Simulation summary

Within PBEsol, ordered Ta<sub>0.5</sub>Nb<sub>0.5</sub>Ru<sub>3</sub> [P4/mmm, tetragonal] is found to have a bulk modulus of 302 GPa.
SrSnO<sub>3</sub> [Pm-3m, cubic] (at the lattice parameters of SrRuO<sub>3</sub>) was studied in HSEsol, where its computed band gap equals 4.80 eV. In the lab, unstrained SrSnO3 (Pnma) shows a band gap of 3.9 eV (powder, 295 K, UV-Vis-NIR reflectance).
Within rev-vdW-DF2, PbGeP2 [R3m] (at 3 GPa) is found to have a volume of 25.2 Å³/atom.
ordered In<sub>0.625</sub>Al<sub>0.375</sub>N [C2/m, monoclinic] (C2/m ordered phase, 58% dissimilar pairs) was studied in vdW-DF2, where its computed smallest direct gap equals 0.781 eV.
zinc-blende GaP [F-43m, cubic] (at the lattice parameters of AlP) was studied in HSE06@PBE, where its computed band gap equals 2.30 eV. In the lab, unstrained GaP (F-43m) shows a band gap of 2.24 eV (300 K).
cubic BaTiO<sub>3</sub> [Pm-3m, cubic] (+2.4% (111) biaxial strain, out-of-plane dimension fixed) was studied in rigid-ion Morse (force field), where its energy relative to the unstrained cell equals 17.77 meV/atom and its mean in-plane stress, positive in tension equals 8.728 GPa.
Within HSE06@PBE, NaBiZr<sub>2</sub>O<sub>6</sub> [R3, rhombohedral] (+2% (10-10) biaxial strain, out-of-plane dimension fixed) is found to have a computed smallest direct gap of 4.808 eV.
ordered Sn<sub>0.5</sub>Si<sub>4.5</sub>C [P3, trigonal] was studied in PBEsol, where its computed smallest direct gap equals 1.072 eV.
Within MACE-MPA-0+D3(BJ) (machine-learned potential), ordered Mg<sub>0.5</sub>Zn<sub>0.5</sub>O [P3m1, trigonal] (+2.4% (0001) biaxial strain) is found to have a volume of 12.2 Å³/atom.
Within PBE0@PBE, Tl<sub>2</sub>TeCl<sub>6</sub> [Fm-3m, cubic] (+1% uniaxial deformation along [001]) is found to have a computed band gap of 3.67 eV.
Within CHGNet 0.3.0 (machine-learned potential), SrMnOTe [Cmcm, orthorhombic] (remark: doubtful: it relaxed to a cell whose proportions differ from the given one's by over 8%) is found to have a volume of 25.4 Å³/atom.
SrWO<sub>3</sub> [Pm-3m, cubic] was studied in r2SCAN (remark: without LO-TO splitting), where its top optical phonon equals 663 cm-1.
Within optB88-vdW, Cu<sub>6</sub>GaPb [Pmm2, orthorhombic] is found to have a volume of 14.4 Å³/atom.
Within PBEsol, Ca<sub>2</sub>BiNbO<sub>6</sub> [Amm2, orthorhombic] (at the lattice parameters of Sr<sub>2</sub>BiNbO<sub>6</sub>) (remark: doubtful) is found to have a hole mass (harmonic mean over directions) of 2.541 m_e.
BaMo<sub>2</sub>As<sub>2</sub> [I4/mmm, tetragonal] was studied in r2SCAN, where its density of states within about 0.2 eV of the Fermi level equals 0.540 states/eV per atom.
rock-salt InSe [Fm-3m, cubic] was studied in PBE, where its bulk modulus equals 50 GPa. Experimentally, it has a bulk modulus of 51.2 GPa (rock-salt, high-pressure phase, extrapolated to zero pressure, powder XRD).
zinc-blende CdS [F-43m] (at 2 GPa) was studied in GW (G0W0 from PBE), where its computed smallest direct gap equals 2.012 eV. When CdS (zincblende, F-43m) at ambient pressure is measured, the band gap is 2.4 eV (300 K, direct).
Within LDA, SrPbRu2O6 [I-42m] (remark: doubtful) is found to have a volume of 11.8 Å³/atom.
cubic AlSb was studied in PET-OMat-S (machine-learned potential) (remark: without LO-TO splitting), where its top optical phonon equals 304 cm-1. Experimentally, it has a highest zone-centre phonon of 319 cm⁻¹ (infrared reststrahlen reflectivity).
VCl<sub>3</sub> [R-3, rhombohedral] (under an applied pressure of 2 GPa) was studied in PBE+D3(BJ), where its lattice constant a equals 5.821 Å, its lattice constant c equals 16.60 Å, its density equals 3.217 g/cm³, its mean distance to the nearest neighbour equals 2.352 Å, its shortest distance from V to its first shell of neighbours equals 2.352 Å and its longest distance from V to its first shell of neighbours equals 2.354 Å. As measured, VCl3 (R-3) at ambient pressure has a density of 2.82 g/cm³ (293 K, pyknometry). As measured, VCl3 (hexagonal, R-3) at ambient pressure has a = 6.045, c = 17.45 Å (298 K).
Sn4Se3S [Pm-3m] was studied in HSEsol (remark: doubtful: the step to a band edge, which was taken from another method's bands, may not hold here), where its computed band gap equals 0.00 eV. In experiments on Sn4Se3S (alloy, Pnma), the band gap is 0.94 eV (300 K).
CuSO<sub>4</sub> [F-43m, cubic] was studied in MACE-MPA-0 (machine-learned potential), where its lowest optical phonon at the zone centre (negative if imaginary) equals -123.0 cm⁻¹.
Within PBE, ordered Ge<sub>0.5</sub>Si<sub>0.5</sub>O<sub>2</sub> [Cmmm, orthorhombic] (-1% (100) biaxial strain) is found to have a longest distance from O to its first shell of neighbours of 1.932 Å and a strain normal to the (100) plane of 0.359 %.
Ba2PbZr3O9 [P4/mmm] (at 5 GPa) was studied in HSE06@PBE, where its computed smallest direct gap equals 4.878 eV.
Ti<sub>4</sub>NbN<sub>5</sub> [I4/m, tetragonal] (+1.5% (001) biaxial strain) was studied in PBE, where its density of states within about 0.2 eV of the Fermi level equals 0.411 states/eV per atom, its energy relative to the unstrained cell equals 8.255 meV/atom and its mean in-plane stress, positive in tension equals 8.734 GPa.
HfGeO<sub>4</sub> [Cmmm, orthorhombic] was studied in PBE, where its energy of formation equals -2.45 eV/atom.
B2 AgZn (+2% (001) biaxial strain) was studied in r2SCAN, where its volume equals 15.7 Å³/atom. Measurements on unstrained AgZn (Pm-3m) find a volume of 15.72 Å³/atom (diffraction).
Within PBE, Mn<sub>3</sub>RhN [Pm-3m, cubic] (under an applied pressure of 12 GPa) is found to have a volume of 10.3 Å³/atom.
Ta<sub>5</sub>HfC<sub>3</sub>Si<sub>3</sub> [Cm, monoclinic] (-1% (001) biaxial strain) was studied in PBEsol, where its volume equals 13.8 Å³/atom.
Within PET-OMAD-S (machine-learned potential), CuPt-ordered GaAlAs2 [R3m] (+2.4% uniaxial strain along [0001]) (remark: without LO-TO splitting) is found to have a top optical phonon of 344 cm-1.
Within GLLB-SC, ordered Sn<sub>0.125</sub>Ge<sub>0.875</sub>Se [Cm, monoclinic] (+1.6% (001) biaxial strain) is found to have a hole mass (harmonic mean over directions) of 1.470 m_e.
SrPbTi<sub>2</sub>O<sub>6</sub> [Pmm2, orthorhombic] was studied in SevenNet-l3i5 (machine-learned potential), where its lowest optical phonon at the zone centre (negative if imaginary) equals 66.90 cm⁻¹.